## skutterudite cobalt triphosphide
PBE+U results
average volume per atom: 14.4 Å³ per atom
experimental value: volume = 14.33 Å³/atom (diffraction)

## Rb(H2SeO3)(HSeO3) (P212121, orthorhombic)
PBE0 results
average volume per atom: 14.7 Å³ per atom
experimental value: volume = 13.84 Å³/atom (diffraction)

## GaF3 (R-3c)
RPBE results
average volume per atom: 13.3 Å³ per atom
experimental value: volume = 11.77 Å³/atom (293 K, diffraction)

## CrB-type nickel monoboride
AM05 results
average volume per atom: 7.8 Å³ per atom
experimental value: volume = 8.02 Å³/atom (diffraction)

## AgBiP2Se6 (R-3)
LAK results
average volume per atom: 28.1 Å³ per atom
experimental value: volume = 25.30 Å³/atom (293 K, diffraction)

## YAG (Y3Al5O12) (Ia-3d)
PBE results
average volume per atom: 11.1 Å³ per atom
experimental value: volume = 10.80 Å³/atom (293 K, diffraction)

## pyrite-type nickel disulfide (Pa-3, cubic)
r2SCAN-L results
average volume per atom: 15.4 Å³ per atom
experimental value: volume = 15.32 Å³/atom (295 K, diffraction)

## SrBi2O6 (strontium bismuth oxide) (P-31m, trigonal)
r2SCAN0 results
average volume per atom: 15.6 Å³ per atom
experimental value: volume = 15.77 Å³/atom (diffraction)

## PbFe12O19 (P63/mmc)
r2SCANh results
average volume per atom: 10.7 Å³ per atom
experimental value: volume = 10.44 Å³/atom (diffraction)

## orthorhombic rhodium germanide
HSE06 results
average volume per atom: 14.8 Å³ per atom
experimental value: volume = 15.01 Å³/atom (diffraction)

## NbAu2 (P6/mmm)
HSE06 results
average volume per atom: 17.1 Å³ per atom
experimental value: volume = 16.89 Å³/atom (diffraction)

## magnesium tetraboride (Pnma, orthorhombic)
r2SCAN results
average volume per atom: 8.9 Å³ per atom
experimental value: volume = 9.04 Å³/atom (diffraction)

## EuMg2Sb2 (europium magnesium antimonide) (P-3m1, trigonal)
PBE0 results
average volume per atom: 29.9 Å³ per atom
experimental value: volume = 29.49 Å³/atom (diffraction)

## rock-salt barium sulfide
HSE06 results
average volume per atom: 32.8 Å³ per atom
experimental value: volume = 32.58 Å³/atom (diffraction)

## Ba3Dy2P4S16 (Pbcn, orthorhombic)
revPBE results
average volume per atom: 27.3 Å³ per atom
experimental value: volume = 24.72 Å³/atom (293 K, diffraction)

## scheelite-type calcium molybdate (I41/a, tetragonal)
revPBE+D3 results
average volume per atom: 13.2 Å³ per atom
experimental value: volume = 12.99 Å³/atom (298 K, diffraction)